{"compound": "Ca2SnO4", "space_group": "Pbam", "system": "at 9 GPa", "method": "HSE06", "theoretical smallest direct gap [eV]": 4.946, "expt.": "Ca2SnO4 (Pbam) at ambient pressure: band gap 5.05 eV"}
{"compound": "Ga5AlP6", "space_group": "P3m1", "method": "PBEsol", "theoretical smallest direct gap [eV]": 1.664}
{"compound": "Ba2GaBiO6", "space_group": "Fm-3m", "method": "HSE06", "theoretical smallest direct gap [eV]": 0.578}
{"compound": "Na3H2At", "space_group": "I4/mmm", "system": "-1% isotropic strain within the (001) plane", "method": "rev-vdW-DF2", "theoretical smallest direct gap [eV]": 3.709}
{"compound": "Rb2TeBr4", "space_group": "I4/mmm", "system": "on the lattice of Rb2SeBr4", "method": "evGW0@PBEsol", "theoretical smallest direct gap [eV]": 4.236}
{"compound": "ZrSn2S3Se3", "space_group": "R3", "method": "OFR2", "theoretical smallest direct gap [eV]": 0.913}
{"compound": "CdBe7S5Se3", "space_group": "P3m1", "method": "HSE06", "theoretical smallest direct gap [eV]": 2.973}
{"compound": "CdInPTe", "space_group": "R3m", "method": "evGW0@r²SCAN", "theoretical smallest direct gap [eV]": 0.578}
{"compound": "Sc2PbSnO6", "space_group": "R3", "system": "biaxially strained by +3% in the (0001) plane, cell otherwise fixed", "method": "DD-r²SCANH", "theoretical smallest direct gap [eV]": 4.137}
{"compound": "W2Se3Te", "space_group": "P3m1", "system": "+1.5% isotropic strain within the (0001) plane", "method": "evGW0@r²SCAN", "theoretical smallest direct gap [eV]": 1.373}
{"compound": "rutile germanium(IV) oxide", "system": "uniaxially strained by +2.4% along [110], zero transverse strain", "method": "LDA", "theoretical smallest direct gap [eV]": 1.342, "expt.": "unstrained GeO2 (rutile, P42/mnm): optical gap 5.35 eV (direct-allowed transition)"}
{"compound": "GaAl2N2P", "space_group": "Cm", "system": "-1.2% isotropic strain within the (100) plane", "method": "B3LYP", "theoretical smallest direct gap [eV]": 1.460}
{"compound": "Mg3HgS4", "space_group": "P-43m", "system": "-2.25% uniaxial strain along [001], other dimensions held", "method": "HSE06", "theoretical smallest direct gap [eV]": 2.915}
{"compound": "KBaSb", "space_group": "F-43m", "method": "N12-SX", "theoretical smallest direct gap [eV]": 2.006}
{"compound": "Na2BrCl", "space_group": "Cmmm", "method": "LDA (VWN)", "theoretical smallest direct gap [eV]": 4.095}
{"compound": "BaCu2HfS4", "space_group": "I222", "system": "+1.2% uniaxial strain along [100]", "method": "DD-RSH-CAM", "theoretical smallest direct gap [eV]": 3.143}
{"compound": "carbon", "space_group": "Fd-3m", "system": "ε_[111] = +2.4%, uniaxial", "method": "LDA", "theoretical smallest direct gap [eV]": 5.032, "expt.": "unstrained C (diamond, Fd-3m): smallest direct gap 7.3 eV (298 K)"}
{"compound": "SrH2CdO2Cl2", "space_group": "P3m1", "method": "GW (G₀W₀@HSE06)", "theoretical smallest direct gap [eV]": 5.993}
{"compound": "InB4NAs4", "space_group": "R3m", "system": "+1.2% isotropic strain within the (10-10) plane", "method": "TPSS", "remark": "doubtful: the gap is so narrow that the bands may be crossed or inverted", "theoretical smallest direct gap [eV]": 0.076}
{"compound": "In2Al2P3As", "space_group": "R3m", "system": "ε_[0001] = +2%, uniaxial", "method": "DD-RSH-CAM", "theoretical smallest direct gap [eV]": 1.555}
{"compound": "AgCdAlSe3", "space_group": "Cm", "method": "HSE12", "theoretical smallest direct gap [eV]": 1.700}
{"compound": "CuCd2GaSe4", "space_group": "I-4", "system": "-2.4% isotropic strain within the (110) plane", "method": "HSE06", "theoretical smallest direct gap [eV]": 1.207, "energy relative to the unstrained cell [meV/atom]": 8.888, "mean in-plane stress, positive in tension [GPa]": -2.353}
{"compound": "Sn3GeO8", "space_group": "P-4m2", "system": "+1% biaxial strain in the (110) plane", "method": "HSE06", "theoretical smallest direct gap [eV]": 3.287}
{"compound": "MgCd2Zn3Se6", "space_group": "P3m1", "method": "PBEsol", "theoretical smallest direct gap [eV]": 0.818}
{"compound": "CaHe2HfF6", "space_group": "Fm-3m", "method": "TASK", "theoretical smallest direct gap [eV]": 9.487}
{"compound": "CsZnP", "space_group": "P-6m2", "method": "DSH", "theoretical smallest direct gap [eV]": 1.580}
{"compound": "LaNaS2", "space_group": "R3m", "method": "PBEsol", "theoretical smallest direct gap [eV]": 2.631}
{"compound": "Sr3STe2", "space_group": "P-3m1", "system": "same cell size and shape as Ba3STe2", "method": "r2SCAN", "theoretical smallest direct gap [eV]": 2.576}
{"compound": "MgCd3ZnTe5", "space_group": "R3m", "method": "r²SCAN0", "theoretical smallest direct gap [eV]": 2.725}
{"compound": "B20 RuGe", "space_group": "P213", "system": "-2% uniaxial strain along [001]", "method": "r²SCAN0", "remark": "doubtful", "theoretical smallest direct gap [eV]": 1.367, "expt.": "unstrained RuGe (B20 cubic, P213): band gap 0.15 eV (ceramic, electrical resistivity)"}
{"compound": "SrCaMgTe3", "space_group": "C2/c", "method": "CAM-B3LYP", "theoretical smallest direct gap [eV]": 5.103, "shear modulus (Hill average) [GPa]": 23.40, "Young's modulus (Hill average) [GPa]": 58.62, "Poisson's ratio (Hill average)": 0.253, "longitudinal speed of sound in a polycrystal [km/s]": 3.940, "transverse speed of sound in a polycrystal [km/s]": 2.267}
{"compound": "InAlBP3", "space_group": "Cm", "method": "HSE06", "theoretical smallest direct gap [eV]": 1.421}